When cubic Ni4InGe3 [Im-3m] is calculated with DFT (r2SCAN), the energy of formation is 0.04 eV/atom.
When cubic VFeSb (uniaxial strain ε = +0.5% along [001]) is calculated with PET-OMat-S (machine-learned potential), the mean lattice thermal conductivity at 300 K is 18.45 W/(m K), the lattice thermal conductivity across the c axis at 300 K is 18.64 W/(m K), the lattice thermal conductivity along the c axis at 300 K is 18.08 W/(m K) and the mean lattice thermal conductivity at 300 K with a single isotope of each element is 18.58 W/(m K). Experimentally, unstrained VFeSb (F-43m) has a thermal conductivity of 13 W/(m K) (300 K). Experimentally, unstrained VFeSb (half-Heusler, F-43m) has a thermal conductivity of 13 W/(m K) (298 K).
When rhombohedral Pb5S3Se2 [R-3m] (-4.5% [0001] uniaxial strain, lateral dimensions fixed) is calculated with DFT (PBEsol) (remark: without LO-TO splitting), the top optical phonon is 237 cm-1.
We ran r2SCANh on rhombohedral Te2P2Se [R-3m] (at the lattice parameters of Te2As2Se) and found that its theoretical smallest direct gap is 0.997 eV.
When rhombohedral Au3NbSeTe3 [R3m] is calculated with hybrid DFT (HSE06), the energy of formation is -0.38 eV/atom.
When triclinic Ag2HgGeTeSSe2 [P1] is calculated with MS1 (remark: doubtful: the gap is so narrow that the bands may be inverted), the hole mass (harmonic mean over directions) is 0.167 m_e.
When cubic Ba2ZrPbO6 [Fm-3m] (uniaxial strain ε = +0.5% along [111]) is calculated with MS0, the energy relative to the unstrained cell is 0.180 meV/atom and the uniaxial stress, positive in tension is 0.935 GPa.
When W2CGe [R3m] is calculated with DFT (r2SCAN), the volume is 13.2 Å³/atom.
When trigonal SnPbSi [P3m1] is calculated with MS2, the density of states within about 0.2 eV of the Fermi level is 0.136 states/eV per atom.
We ran DFT (r2SCAN) on rhombohedral SrCO3 (strontium carbonate) [R3m] and found that its volume is 12.8 Å³/atom. In experiments on SrCO3 (Pnma), the volume is 12.84 Å³/atom (diffraction).
When monoclinic RbLiZnS2 [C2/c] (+1.5% biaxial strain parallel to (100)) is calculated with HISS, the theoretical smallest direct gap is 4.196 eV.
When tetragonal Ni8Al3B [P422] is calculated with DFT (PBEsol), the density of states within about 0.4 eV of the Fermi level is 0.725 states/eV per atom, the shear modulus (Hill average) is 40.00 GPa, the Young's modulus (Hill average) is 111.1 GPa, the elastic constant C11 is 237.3 GPa, the elastic constant C12 is 197.2 GPa and the elastic constant C13 is 113.8 GPa.